Crystal & Space group & System & Functional & Result & observed \\
\hline
Be$_{2}$BO$_{2}$(BO$_{3}$) & Ima2 & - & r2SCAN & ρ 2.62 g/cm³; formation energy with respect to competing phases 10 meV atom⁻¹; cohesive energy (E$_{coh}$) 6.55 eV atom⁻¹ & - \\
SrCu$_{3}$O$_{4}$ & Pm-3n & - & r2SCAN & computed minimum direct band gap 0.54 eV & - \\
YbTc2 & P63/mmc & - & PBEsol & elastic shear modulus 37 GPa; Young's modulus E 104 GPa & - \\
SiOS & C222$_{1}$ & - & HSE06 & computed energy band gap 4.40 eV & - \\
layered LiCoO2 & R-3m & temperature: 300, grain: 20 & r2SCAN+U & largest principal value of the r2SCAN+U BTE lattice thermal conductivity tensor at 300 K 41.18 W/(m·K); average lattice thermal conductivity of the isotopically pure crystal at 300 K (BTE, r2SCAN+U) 30.71 W/(m·K); relative weight of four-phonon processes in the scattering of heat-conducting phonons at 300 K (r2SCAN+U Boltzmann transport) 15.0 %; Λ$_{50}$ (r2SCAN+U phonon BTE, 300 K) 29.5 nm; κ$_{ph}$,a (300 K, r2SCAN+U BTE) 41.18 W/(m·K); b-axis κ$_{L}$ at 300 K from the phonon BTE with r2SCAN+U 41.18 W/(m·K) & thermal conductivity = 4 W/(m K) (polycrystal, 280 K, steady-state) \\
MgGeSe$_{3}$ & Pm & - & r2SCAN+rVV10 & ρ 4.45 g/cm³; formation energy with respect to competing phases 60 meV atom⁻¹; cohesive energy (E$_{coh}$) 3.52 eV atom⁻¹ & - \\
ordered ZnGa$_{0.8}$Al$_{0.2}$ & P4/mmm & - & r2SCAN & volume per atom 15.8 Å^3/atom & - \\
CaHfO$_{3}$ (calcium hafnium oxide) & R-3 & temperature: 300 & HSE06 & component of the lattice thermal conductivity tensor along c at 300 K (DFT-HSE06, BTE) 7.61 W/(m·K) & - \\
YPdSi$_{2}$(021) slab & Cmcm & - & r2SCAN+rVV10 & γ$_{surf}$ 1.49 J m-2 & - \\
ordered Ta$_{0.25}$Nb$_{0.75}$C & Cmmm & - & PBEsol & formation energy per atom -0.64 eV atom⁻¹ & - \\
Cs3In2Sb3 & Cmcm & - & r2SCAN+rVV10 & elastic shear modulus 10 GPa; Young's modulus E 24 GPa & - \\
ordered Ge$_{0.5}$Si$_{0.5}$O$_{2}$ & I-4 & - & HSE06 & magnetic moment per atom 0.00 Bohr magnetons per atom & - \\